Calculations on GaB3N2As2 (Imm2) with PBE+D3(BJ) (remark: doubtful: the gap is so narrow that the bands may be crossed or inverted) yield a theoretical band gap of 0.14 eV.
With GW (G0W0 from PBE), we obtain for ordered In0.25Ga0.75N (P3m1) a theoretical band gap of 1.23 eV. In the lab, In0.25Ga0.75N (alloy, wurtzite, P63mc) shows a band gap of 2.71 eV (film, spectroscopic ellipsometry).
Calculations on TlAuNP (R3m) (under 3 GPa) with r2SCAN+D3(BJ) yield a theoretical band gap of 0.00 eV.
With PBE, we obtain for Na2Be2O3 (P21/c) (+3.38% shear strain between [001] and [010]) a theoretical band gap of 4.43 eV.